DFT results

α-P₄S₃ / BEEF-vdW / volume per atom 30 A^3/atom; vs experiment: volume = 24.29 Å³/atom (diffraction)
inverse Heusler Fe2CoSi [F-43m] / r²SCAN0 / volume per atom 12 A^3/atom
Sm₂Ti₂O₅S₂ [I4/mmm] / PBEsol / volume per atom 15 A^3/atom; vs experiment: volume = 15.22 Å³/atom (diffraction)
KH [Fm-3m] / B3LYP / volume per atom 23 A^3/atom; vs experiment: volume = 23.15 Å³/atom (diffraction)
intermetallic YNiAl₂ [Cmcm] / vdW-DF-cx / volume per atom 17 A^3/atom
thio-LISICON Li₄GeS₄ / optB88-vdW / volume per atom 19 A^3/atom; vs experiment: volume = 18.59 Å³/atom (diffraction)
A15 Nb₃Al / rev-vdW-DF2 / volume per atom 17 A^3/atom
Ba3Er2P4S16 [Pbcn] / MS2 / volume per atom 25 A^3/atom; vs experiment: volume = 24.56 Å³/atom (293 K, diffraction)
SbSBr [Pnma] / rev-vdW-DF2 / volume per atom 27 A^3/atom; vs experiment: volume = 26.75 Å³/atom (diffraction)
BaCu₂GeS₄ [P3₁21] / BEEF-vdW / volume per atom 23 A^3/atom; vs experiment: BaCu2GeS4 (P31): volume = 21.65 Å³/atom (diffraction)
RbInS2 [C2/c] / BLYP / volume per atom 33 A^3/atom; vs experiment: volume = 29.33 Å³/atom (diffraction)
YbAgGe [P-62m] / r2SCAN / volume per atom 21 A^3/atom; vs experiment: volume = 19.81 Å³/atom (diffraction)
hcp Lu / r²SCAN+D3 / volume per atom 29 A^3/atom; vs experiment: volume = 29.50 Å³/atom (diffraction)
ytterbium boride (YbB₆) [Pm-3m] / r²SCANh / volume per atom 10 A^3/atom
trirutile CoSb₂O₆ / PBE / volume per atom 12 A^3/atom; vs experiment: volume = 11.14 Å³/atom (diffraction)
barium yttrium gallium telluride (Ba₂YGaTe₅) [Cmc2₁] / r²SCAN+rVV10 / volume per atom 35 A^3/atom; vs experiment: volume = 34.73 Å³/atom (153 K, diffraction)
CeWO₄Cl [Pc] / MS2 / volume per atom 16 A^3/atom; vs experiment: volume = 15.78 Å³/atom (298 K, diffraction)
Pr₃Ga₃Ge₂O₁₀S₃ [P-62c] / r2SCAN / volume per atom 16 A^3/atom
A15 Zr₃Au / optB88-vdW / volume per atom 21 A^3/atom; vs experiment: volume = 20.64 Å³/atom (diffraction)
rock-salt ThN [Fm-3m] / HSE06 / volume per atom 17 A^3/atom; vs experiment: volume = 17.01 Å³/atom (diffraction)
RbC8 [Fddd] / PBE+D3 / volume per atom 13 A^3/atom
Rb₅Li₆B₁₁O₂₂ [C2] / PBE / volume per atom 13 A^3/atom; vs experiment: volume = 12.34 Å³/atom (153 K, diffraction)
LiSrBO₃ [P2₁/c] / rVV10 / volume per atom 12 A^3/atom; vs experiment: volume = 11.64 Å³/atom (diffraction)
TbPO₄ [I4₁/amd] / revPBE / volume per atom 13 A^3/atom; vs experiment: volume = 12.19 Å³/atom (diffraction)